DFT results

HSE06 hybrid DFT run on CsRbMnF5 in Pmmm finished: formation energy = -2.89 eV per atom
r2SCAN meta-GGA run on simple hexagonal Si in P6/mmm finished: density of states within about 0.2 eV of the Fermi level = 0.345 states/eV per atom, mean Fermi velocity = 15.19 10⁵ m/s
r2SCAN meta-GGA run on BaFe4O7 in P63/m, [1-100] axis strained uniaxially by +0.75% (remark: not the ground state) finished: volume = 13.5 Å³ per atom; vs observed: unstrained BaFe4O7 (P63/m): volume = 13.27 Å³/atom (diffraction)
HSE06 hybrid DFT run on Pd8Sn3 in C2/m finished: formation energy = -0.66 eV per atom
DFT-LDA run on SbSe2 in C2/m, +1% biaxial strain in the (001) plane finished: hole mass (harmonic mean over directions) = 0.207 m_e
OFR2 run on CsOsF6 in R-3m, -0.5% uniaxial strain along [1-100] finished: magnetic moment = 0.38 μB per atom
rVV10 run on CoC4N2H4Br2 in Cmmm (remark: doubtful: the gap is so narrow that the bands may be inverted) finished: electron effective mass = 2.35 electron masses
CAM-B3LYP run on CaTiP2O8 in C2/m, (100) biaxial strain, ε∥ = +3.6%, ε⊥ = 0 finished: computed smallest direct gap = 7.142 eV, median energy of the optical transitions = 15.16 eV
SevenNet-0 (machine-learned potential) run on CoFe7 in Fm-3m (remark: without LO-TO splitting) finished: highest zone-center phonon = 285 cm⁻¹
r2SCAN meta-GGA run on Sr2CuF6 in Cmce, [100] axis strained uniaxially by +1% finished: largest spin moment on one atom = 0.750 μB, energy relative to the unstrained cell = 0.389 meV/atom, uniaxial stress, positive in tension = 1.012 GPa
HSE06 hybrid DFT run on UPt4B in P6/mmm (remark: doubtful: the cells may be in different spin or electronic states, so their differences needn't come from the stated change) finished: magnetic moment = 0.35 μB per atom
HSEsol run on CdCr2VO6 in R3, +2% uniaxial strain along [11-20] finished: magnetic moment = 0.70 μB per atom
r2SCAN meta-GGA run on MoRu12 in Im-3, lattice fixed to that of MoAl12 finished: computed band gap = 0.00 eV
r2SCAN meta-GGA run on Ga3Al2P4As in R3m, +0.5% biaxial strain in the (0001) plane finished: volume = 21.0 Å³ per atom
r2SCAN meta-GGA run on Nb5WV4 in P4/mmm finished: density of states within about 0.2 eV of the Fermi level = 1.565 states/eV per atom
BEEF-vdW run on Ruddlesden–Popper Sr3V2O7, [100] axis strained uniaxially by +3.6% finished: density of states within about 0.4 eV of the Fermi level = 0.372 states/eV per atom, spin polarisation near the Fermi level = 61.93 %, largest spin moment on one atom = 0.853 μB
r2SCAN meta-GGA run on MgAlInSiO6 in R3 finished: hole mass (harmonic mean over directions) = 2.082 m_e
DFT-LDA run on CrHfPt6 in P4/mmm finished: computed band gap = 0.00 eV
AM05 run on Y2W in I4/mmm, 2 GPa finished: volume = 24.3 Å³ per atom
r2SCAN meta-GGA run on KLaS2 in R-3m finished: hole mass (harmonic mean over directions) = 0.834 m_e, shear modulus (Hill average) = 24.57 GPa, Young's modulus (Hill average) = 61.22 GPa, elastic constant C11 = 85.58 GPa, elastic constant C12 = 25.78 GPa
DFT (PBEsol) run on Sr3Zn4Si2 in C2/m finished: density of states within about 0.2 eV of the Fermi level = 0.454 states/eV per atom
DFT (PBEsol) run on Ni2TeSe6 in P-31m finished: lowest optical phonon at the zone centre (negative if imaginary) = 56.33 cm⁻¹
DFT (PBEsol) run on BaGeBr6 in Fm-3m finished: computed smallest direct gap = 0.679 eV
GW (G₀W₀@r2SCAN) run on CsFeF6 in R-3m finished: computed band gap = 5.28 eV